First-principles data

MgCdSn2P4 [I-4]
functional: derived from HSE06, and from the study of doping limits (r2SCAN+rVV10, against HSE06's band edges)
energy difference between the n-type and p-type doping limits: 1.18 eV

tetragonal Cd<sub>4</sub>Mg<sub>11</sub>Te<sub>16</sub>Zn [I-42m]
functional: HSEsol
average volume per atom: 33 A^3/atom

rhombohedral AlCoFe<sub>14</sub> [R3m]
functional: DFT (r2SCAN)
calculated band gap: 0.0 eV

trigonal Bi<sub>7</sub>O<sub>48</sub>Ru<sub>16</sub>Sb [P-31m]
functional: DFT (r2SCAN)
highest magnetic moment on any atom: 1.31 μ_B
saturation magnetisation μ_0M_s: 0.00 T
energetic preference for ferromagnetism over the lowest-lying alternative ordering: -49 meV per magnetic atom

CuGaGeS4 [I-4]
functional: r2SCAN+rVV10
enthalpy of formation: -0.6 eV/atom

orthorhombic AlInO<sub>4</sub>Zn [Cmcm]
functional: PBE0
average volume per atom: 12 A^3/atom

monoclinic Ag<sub>4</sub>In<sub>3</sub>LaO<sub>32</sub>Se<sub>8</sub> [C2/m]
functional: DFT (r2SCAN)
bulk modulus B: 36 GPa

InSbSe3 [R3m]
functional: rev-vdW-DF2
average volume per atom: 26 A^3/atom

tetragonal CdGa<sub>3</sub>Sr [I-4m2]
functional: DFT (r2SCAN)
mass per unit volume: 6.15 g/cm^3
formation energy with respect to competing phases: 13 meV atom⁻¹
E<sub>coh</sub>: 2.71 eV/atom
electronic DOS g(E<sub>F</sub>): 0.23 per eV per atom

V3Co [Pm-3n]
functional: DFT (r2SCAN)
mass per unit volume: 7.15 g/cm^3
formation energy with respect to competing phases: -52 meV atom⁻¹
E<sub>coh</sub>: 4.85 eV/atom
electronic DOS g(E<sub>F</sub>): 0.50 per eV per atom

monoclinic Ge<sub>2</sub>MoO<sub>6</sub> [C2/c]
functional: r2SCAN+U
enthalpy of formation: -1.9 eV/atom

α-MoNa<sub>2</sub>O<sub>4</sub>, (210) surface plane
functional: DFT (r2SCAN)
surface energy γ: 0.6 J/m²

WIr2 [Pnma], (010) surface
functional: DFT (r2SCAN)
r²SCAN adsorption energy of H: -0.74 eV
r2SCAN-calculated adsorption energy E<sub>ads</sub> for OH: -1.104 eV
difference in adsorption energy (H minus OH) at the r2SCAN level: 0.37 eV

triclinic O<sub>48</sub>Sc<sub>11</sub>W<sub>12</sub>Zn [P1]
functional: r2SCAN+U
average volume per atom: 12 A^3/atom

orthorhombic Ag<sub>4</sub>Al<sub>4</sub>Sc<sub>3</sub> [Immm], (103) surface plane
functional: DFT (LDA)
WF: 3.6 eV

alpha-Zr [P63/mmc], no spin
functional: DFT (r2SCAN)
average volume per atom: 24 A^3/atom
experiment: Zr (P63/mmc): volume = 23.28 Å³/atom (diffraction)

tetragonal Cd<sub>2</sub>CuInSe<sub>4</sub> [I-42m]
functional: r2SCAN+rVV10
bulk modulus B: 59 GPa

(0 0 1) Pr₃CuSi₃ surface [Imm2, orthorhombic]
functional: DFT (PBEsol)
surface energy γ: 0.8 J/m²

CrBe4Al [P-3m1]
functional: DFT (r2SCAN)
average volume per atom: 10 A^3/atom

SnGe3O8 [Immm]
functional: DFT (r2SCAN)
bulk modulus B: 234 GPa

1T''-NbTe<sub>2</sub>
functional: DFT (r2SCAN)
mass per unit volume: 6.96 g/cm^3
formation energy with respect to competing phases: 7 meV atom⁻¹
E<sub>coh</sub>: 4.19 eV/atom
electronic DOS g(E<sub>F</sub>): 0.39 per eV per atom
experiment: density = 7.6 g/cm³

cubic ordered Hg<sub>0.25</sub>Zn<sub>0.75</sub>S [P-43m]
functional: r2SCAN+rVV10
mass per unit volume: 5.25 g/cm^3
formation energy with respect to competing phases: 27 meV atom⁻¹
E<sub>coh</sub>: 3.01 eV/atom

BaGa [R-3m]
functional: vdW-DF-cx
enthalpy of formation: -0.4 eV/atom

cubic CGa<sub>2</sub>V<sub>3</sub> [P4<sub>1</sub>32], interstitial sulfur atom (S<sub>i</sub>)
functional: DFT (r2SCAN)
remark: with one C atom pushed out of its site
relaxation volume of one S interstitial: 22.6 Å3

Mo3Ni2N [P4132], (211) surface, no spin
functional: DFT (r2SCAN)
surface energy γ: 2.9 J/m²

rock-salt BaO [Fm-3m]
functional: DFT (r2SCAN)
magnetic moment: 0.0 μ_B/atom

anti-ThCr2Si2-type BiGd<sub>2</sub>O<sub>2</sub>, (103) surface plane
functional: DFT (r2SCAN)
surface energy γ: 0.8 J/m²

rhombohedral GeSc<sub>2</sub>Se [R-3m]
functional: DFT (r2SCAN)
enthalpy of formation: -1.4 eV/atom

CsAlO2 [Fd-3m]
functional: r2SCAN+rVV10
mass per unit volume: 4.80 g/cm^3
formation energy with respect to competing phases: -167 meV atom⁻¹
E<sub>coh</sub>: 5.39 eV/atom

monoclinic In<sub>31</sub>S<sub>16</sub>SbTe<sub>32</sub> [Cm]
functional: HSEsol
average volume per atom: 32 A^3/atom

rhombohedral Sb [R-3m]
functional: DFT (r2SCAN)
enthalpy of formation: 0.0 eV/atom
experiment: Sb (amorphous, IV explosive): formation enthalpy = 2.54 kcal/mol, or 0.11 eV/atom (298 K)

hexagonal ordered VSe<sub>1.5</sub>S<sub>0.5</sub> [P-6m2]
functional: r2SCAN+rVV10
remark: the magnetic order is undecided
highest magnetic moment on any atom: 1.02 μ_B
saturation magnetisation μ_0M_s: 0.00 T
absolute DOS spin polarization at E<sub>F</sub>: 18 %
energetic preference for ferromagnetism over the lowest-lying alternative ordering: -1 meV per magnetic atom